DFT results

Task: estimate the LAK result for In3BN4 (R-3m).
Answer: mean electron mass 0.11 electron masses

Task: estimate the rev-vdW-DF2 result for ScCuS2 (P3m1) (-0.8% uniaxial strain along [0001]).
Answer: volume 18.1 Å³ per atom
Measurements on unstrained ScCuS2 (P3m1) find a volume of 18.40 Å³/atom (diffraction).

Q: What does DFT (LDA) give for shandite (Ni3Pb2S2)?
A: The calculated band gap is 0.00 eV.

Q: What does GW (G₀W₀@PBE) give for strontiofluorite (strontium difluoride) (at a pressure of 15 GPa)?
A: The calculated smallest direct gap is 11.11 eV.

Task: estimate the hybrid DFT (HSE06) result for CaF2 (Fm-3m) (at 4 GPa).
Answer: calculated band gap 9.76 eV
As measured, CaF2 (Fm-3m) at ambient pressure has a band gap of 11.8 eV.

Task: estimate the DFT-PBEsol result for B1 beryllium monoxide.
Answer: bulk modulus 253 GPa
As measured, BeO (hexagonal, P63mc) has a bulk modulus of 224.4 GPa (from single-crystal elastic constants).

Task: estimate the SevenNet-0 (machine-learned potential) result for TaWMoN3 (P3m1).
Answer: lowest optical phonon at the zone centre (negative if imaginary) 50.20 cm⁻¹

Q: What does MACE-MPA-0 (machine-learned potential) give for TiTaMo2 (P4mm) (remark: without LO-TO splitting)?
A: The top optical phonon is 254 cm⁻¹.

Q: What does DFT (r2SCAN) give for hexagonal Li3P (P63/mmc) (+2% biaxial strain in the (11-20) plane, other dimensions held)?
A: The hole mass (harmonic mean over directions) is 0.608 m_e, the energy relative to the unstrained cell is 3.618 meV/atom and the mean in-plane stress, positive in tension is 1.924 GPa.

Task: estimate the DFT-PBEsol result for zincblende cadmium monosulfide (F-43m) (under biaxial strain of +2% in the (111) plane).
Answer: lattice constant a 5.878 Å, density 4.730 g/cm³, mean distance to the nearest neighbour 2.536 Å, shortest distance from Cd to its first shell of neighbours 2.536 Å, longest distance from Cd to its first shell of neighbours 2.549 Å and strain normal to the (111) plane -1.817 %
Measurements on unstrained CdS (cubic, F-43m) find a = 5.825 Å (300 K) and a density of 4.82 g/cm³.

Q: What does DFT-PBE give for rhombohedral potassium metaniobate (R3m) (under biaxial strain of -2.25% in the (0001) plane)?
A: The calculated smallest direct gap is 2.846 eV.

Task: estimate the DFT (LDA) result for ordered In0.5Sc0.5N (P-4m2) (in the unit cell of InGaN2).
Answer: lowest optical phonon at the zone centre (negative if imaginary) 129.2 cm⁻¹, mean electronic relative permittivity 6.595 and long-wavelength refractive index (mean over directions) 2.568